Simulation summary

crystal & symmetry & case & method & remark & result & lab value \\
\hline
NbSnSe$_{2}$Te$_{2}$ & - & two-dimensional (2D) nanosheet & rev-vdW-DF2 & - & electronic density of states near the Fermi level (within about 0.2 eV) 0.476 states/eV per atom & - \\
Ag3Pd3Sn2 & Pm & - & SevenNet-0 (machine-learned potential) & - & volume 17.9 Å^3/atom & - \\
hexagonal Pd$_{2}$Si & - & at 7.5 GPa & PBEsol & - & ΔV/V$_{0}$ -3.362 % & - \\
MoSTe & No. 164 & +1.6% biaxial strain in the (0001) plane, other dimensions held & PBE+D3(BJ) & - & average nearest-neighbor distance 2.528 Å; shortest center-to-vertex distance in the Mo coordination polyhedron 2.434 Å; longest Mo–neighbour distance in the first coordination sphere 2.715 Å & - \\
ScGe$_{2}$SbTe$_{5}$ & No. 156 & +1.5% biaxial strain in the (0001) plane, other dimensions held & LDA & - & directional harmonic mean hole mass ⟨1/m$_{h}$*⟩⁻¹ 0.158 m0 & - \\
ordered TiS$_{1.75}$Se$_{0.25}$ & No. 160 & on the lattice of Ge4S7Se & PET-OMAD-S (machine-learned potential) & - & bulk elastic modulus 45 GPa & - \\
YSc$_{3}$O$_{6}$ & No. 146 & +2.4% uniaxial strain along [0001], other dimensions held & PBEsol & doubtful & directional harmonic mean hole mass ⟨1/m$_{h}$*⟩⁻¹ 2.056 m0 & - \\
Tl$_{3}$BiF$_{6}$ & No. 225 & - & PBE & - & volume 23.6 Å^3/atom & - \\
BeZn$_{3}$S$_{4}$ & No. 156 & -2% biaxial strain in the (11-20) plane & PBEsol & - & electron band mass 0.21 m0 & - \\
corundum-type V$_{2}$O$_{3}$ & No. 167 & - & PBE & - & cell length a 4.909 Å; unit-cell parameter c 14.16 Å; ρ 5.051 g/cm³; average nearest-neighbor distance 1.971 Å; shortest center-to-vertex distance in the O coordination polyhedron 1.971 Å; longest O–neighbour distance in the first coordination sphere 2.047 Å & a = 4.954, c = 14.008 Å (karelianite), density = 4.87 g/cm³ (293 K) \\
GeSiO4 & P21 & - & HSE06@PBE & - & calculated electronic band gap 5.91 eV & - \\
scheelite-type SrWO$_{4}$ & - & +3.6% uniaxial strain along [001] & PBEsol & without LO-TO splitting & top zone-centre optical mode 911 cm^-1 & unstrained SrWO4 (I41/a): highest zone-centre phonon = 921 cm⁻¹ (room-temperature Raman scattering) \\
MoReSe$_{4}$ & - & two-dimensional (2D) nanosheet & PW91 & - & electronic density of states near the Fermi level (within about 0.2 eV) 0.425 states/eV per atom & - \\
HfMoC2 & R3m & - & PBE & - & volume 14.3 Å^3/atom & - \\
Al$_{3}$PAs$_{2}$ & No. 119 & - & PBEsol & - & bulk elastic modulus 77 GPa & - \\
CuZnO$_{2}$ & No. 12 & - & r²SCAN+D3(BJ) & - & ΔE$_{f}$ -1.03 eV atom⁻¹ & - \\
ZnSnCSe & I212121 & - & PET-OMAD-S (machine-learned potential) & - & G$_{VRH}$ 37.62 GPa; Hill-averaged Young's modulus 98.01 GPa & - \\
W3MoO12 & I4mm & at 6 GPa & PBEsol & doubtful & directional harmonic mean hole mass ⟨1/m$_{h}$*⟩⁻¹ 1.626 m0 & - \\
B1 InN & - & started as Cmcm & LDA & - & energy relative to zinc blende 129.8 meV atom⁻¹ & - \\
wurtzite InAs & No. 186 & - & SevenNet-l3i5 (machine-learned potential) & - & G$_{VRH}$ 21.44 GPa; Hill-averaged Young's modulus 56.28 GPa; C$_{11}$ 80.41 GPa; C$_{12}$ 36.40 GPa; C$_{13}$ 33.65 GPa; C$_{33}$ 81.31 GPa & InAs (F-43m): shear modulus = 29.5 GPa (isotropic average of measured elastic constants), Young's modulus = 74 GPa \\
TlRbAu$_{2}$O$_{4}$ & No. 38 & - & PBEsol & - & ρ 7.603 g/cm³; average nearest-neighbor distance 2.194 Å; unit-cell parameter c 12.14 Å; average nearest-neighbor distance at the 6-coordinate Tl site 2.853 Å & - \\
CuSbF$_{2}$Cl$_{2}$ & No. 99 & - & LDA & doubtful; without LO-TO splitting & top zone-centre optical mode 390 cm^-1 & - \\
ZnSiPAs & No. 160 & -3% biaxial strain in the (0001) plane, other dimensions held & PBE & - & Fermi-level density of states 0.316 states/eV per atom; average v$_{F}$ 4.740 10⁵ m/s; E$_{strained}$ − E$_{unstrained}$ 20.75 meV atom⁻¹; avg. in-plane stress (+ = tension) -5.450 GPa & - \\
Zr$_{2}$MoN$_{3}$ & No. 164 & - & MS2 & - & electronic density of states near the Fermi level (within about 0.2 eV) 0.511 states/eV per atom & - \\